Computed values

1. Pt<sub>3</sub>Ni<sub>5</sub> (space group C2/m, monoclinic): DFT (PBEsol) mean density of states in a window of roughly ±0.4 eV centred on E<sub>F</sub> 1.486 states/eV per atom, spin polarisation of the electronic states near the Fermi level -50.43 %, max. atomic spin moment m<sub>s</sub> 0.766 μ_B
2. Ba<sub>2</sub>PoMnO<sub>6</sub> (space group Fm-3m, cubic): hybrid DFT (HSE06) (remark: not the ground state; doubtful) conduction-band effective mass 0.27 mₑ
3. HfRh<sub>2</sub>Zn (space group P4/mmm, tetragonal), neutral hafnium monovacancy, supercell of 32 atoms: rev-vdW-DF2 mean density of states in a window of roughly ±0.4 eV centred on E<sub>F</sub> 0.325 states/eV per atom
4. Be<sub>2</sub>Hf (space group P6/mmm, hexagonal), arsenic incorporated on the beryllium sublattice, 1 of 24 replaced: MS2 (remark: doubtful: it includes the strain energy of another functional's geometry) substitutional energy -2.31 eV
5. wolframite-type magnesium molybdate: mBEEF computed band gap 3.00 eV [experiment: MgMoO4 (C2/m): optical gap 4.97 eV (the energy at which the edge's Urbach tails converge, from 100 to 500 K, by optical absorption, on a single crystal)]
6. MgZr<sub>2</sub>In (space group I4/mmm, tetragonal), (100) facet, 10.9 Å thin film: hybrid DFT (HSE06) computed band gap 0.00 eV
7. Ti<sub>8</sub>C<sub>4</sub>O<sub>3</sub> (space group C2/m, monoclinic), neutral titanium monovacancy (next to 2 C and 3 O), supercell of 30 atoms: hybrid DFT (HSE06) mean density of states in a window of roughly ±0.4 eV centred on E<sub>F</sub> 0.310 states/eV per atom
8. Sr<sub>2</sub>AgSn<sub>5</sub> (space group I4mm, tetragonal), germanium incorporated on the tin sublattice (8-fold site), 1 of 20 replaced: DFT (r2SCAN) substitutional energy 0.07 eV
9. BaSr<sub>2</sub>Fe<sub>2</sub>SnO<sub>9</sub> (space group P-3m1, trigonal): DFT (LDA) (remark: doubtful: it includes the strain energy of another functional's geometry) ΔH<sub>mix</sub> relative to Sr<sub>3</sub>Fe<sub>2</sub>SnO<sub>9</sub> (P-3m1) and Ba<sub>3</sub>Fe<sub>2</sub>SnO<sub>9</sub> (P-3m1) 6.676 meV atom⁻¹
10. CaPt<sub>2</sub>AlSi (space group P4/nmm, tetragonal), (100) facet, 8.3 Å thin film: DFT (PBEsol) E<sub>surf</sub> 1.25 J/m^2
11. MgZr<sub>3</sub>Co<sub>4</sub> (space group C2/m, monoclinic): SOGGA net magnetic moment μ 0.27 μB per atom
12. ruthenium dioxide (space group P4<sub>2</sub>/mnm, tetragonal): DFT (LDA) mean density of states in a window of roughly ±0.4 eV centred on E<sub>F</sub> 0.665 states/eV per atom
13. HfTiC2 (space group Pmmn), (100) surface, 9.5 Å film: MVS E<sub>vac</sub> − E<sub>F</sub> 3.40 eV
14. Na<sub>2</sub>LaYSe<sub>4</sub> (space group P2/m, monoclinic): hybrid DFT (HSE06) computed widest band gap in the vicinity of the Fermi level 2.817 eV, computed energy separation between the highest filled and lowest empty states 2.817 eV
15. ZnPb<sub>3</sub>Se<sub>4</sub> (space group Pm-3m, cubic): MACE-MPA-0 (machine-learned potential) G<sub>H</sub> 21.58 GPa, VRH Young's modulus 56.08 GPa, highest Gamma-point phonon wavenumber of the calculated cell 107.8 1/cm, ν<sub>VRH</sub> 0.299, longitudinal sound velocity v<sub>l</sub> (polycrystalline) 3.169 km/s, S-wave velocity of the polycrystalline material 1.695 km/s
16. LuPb2 (space group I4/mmm), (100) surface, 7.7 Å film: DFT (r2SCAN) mean nearest-neighbour distance 3.218 angstrom, vertical distance between the film's topmost and bottommost nuclei 6.295 angstrom, minimum nearest-neighbour distance 3.152 angstrom
17. ordered Rb<sub>1.5</sub>K<sub>0.5</sub>S (space group P-4m2, tetragonal), bismuth incorporated on the sulfur sublattice, 1 of 8 replaced: PBEsol+D3 M<sub>tot</sub> per cell 1 μ_B, max. atomic spin moment m<sub>s</sub> 0.673 μ_B
18. MoCr<sub>4</sub> (space group I4/m, tetragonal), (100) facet, 6.5 Å thin film: r2SCAN+rVV10 E<sub>vac</sub> − E<sub>F</sub> 4.55 eV
19. ordered Cd<sub>0.5</sub>Zn<sub>0.5</sub>O (space group Cmc2<sub>1</sub>, orthorhombic), (010) facet, 12.6 Å thin film: hybrid DFT (HSE06) conduction band minimum below the vacuum level 4.77 eV
20. Pb<sub>6</sub>Sn<sub>2</sub>Se<sub>7</sub>Te (space group Pm, monoclinic), neutral tin-on-lead antisite defect (site 3 of 6), supercell size: 32 atoms, reference: pure elements: DFT (PBEsol) formation energy E<sub>f</sub> 0.16 eV
21. Ti<sub>2</sub>MnIn (space group P4/mmm, tetragonal), (110) facet, 8.5 Å thin film: hybrid DFT (HSE06) (remark: doubtful: it includes the strain energy of another functional's geometry) E<sub>surf</sub> 1.91 J/m^2
22. C15 NbCr<sub>2</sub> (space group Fd-3m, cubic), zirconium incorporated on the niobium sublattice, 1 of 8 replaced: MS2 mean density of states in a window of roughly ±0.4 eV centred on E<sub>F</sub> 0.973 states/eV per atom
23. BiAs3Se6 (space group P21/m), P substituting for Se (site 2 of 6), 1 in 24: DFT (LDA) (remark: doubtful: it includes the strain energy of another functional's geometry) substitutional energy 1.26 eV
24. SrCrF<sub>5</sub> (space group C2/c, monoclinic), chlorine incorporated on the fluorine sublattice (site 3 of 3), 1 of 20 replaced: DFT (r2SCAN) M<sub>tot</sub> per cell 12 μ_B, max. atomic spin moment m<sub>s</sub> 2.524 μ_B
25. NpAsTe (space group P4/nmm), (100) surface, 8.1 Å film: DFT (r2SCAN) (remark: doubtful: the cell isn't fully relaxed) E<sub>vac</sub> − E<sub>F</sub> 4.57 eV
26. In<sub>3</sub>AgGa<sub>4</sub>S<sub>8</sub> (space group P4/m, tetragonal): DFT (PBEsol) ΔE<sub>f</sub> -0.54 eV atom⁻¹
27. Ag<sub>4</sub>Zn<sub>2</sub>Al (space group Cmmm, orthorhombic), tin incorporated on the aluminum sublattice, 1 of 4 replaced: DFT (PBEsol) (remark: doubtful) substitutional energy 0.42 eV
28. CdHg<sub>3</sub>ZnTe<sub>5</sub> (space group R3m, rhombohedral), (11-20) facet, 6.8 Å thin film: BEEF-vdW (remark: doubtful: it includes the strain energy of another functional's geometry) E<sub>surf</sub> 0.19 J/m^2
29. ZrMnZn<sub>4</sub> (space group F-43m, cubic), neutral manganese monovacancy, supercell size: 24 atoms, reference: pure elements: DFT (r2SCAN) formation energy E<sub>f</sub> 1.51 eV
30. ScPdNi4 (space group F-43m), neutral Sc vacancy, 24-atom cell, from the pure elements: TM (remark: doubtful: it includes the strain energy of another functional's geometry) formation energy E<sub>f</sub> 5.54 eV
31. ordered Zr<sub>0.75</sub>Ti<sub>0.25</sub>N (space group I4/mmm, tetragonal), (100) facet, 6.7 Å thin film: optB88-vdW (remark: doubtful: it includes the strain energy of another functional's geometry) E<sub>surf</sub> 1.67 J/m^2
32. LaScNi2Si2, (11-20) film, about 8 Å thick (on the ordered crystal's own axes): mBEEF mean density of states in a window of roughly ±0.2 eV centred on E<sub>F</sub> 0.496 states/eV per atom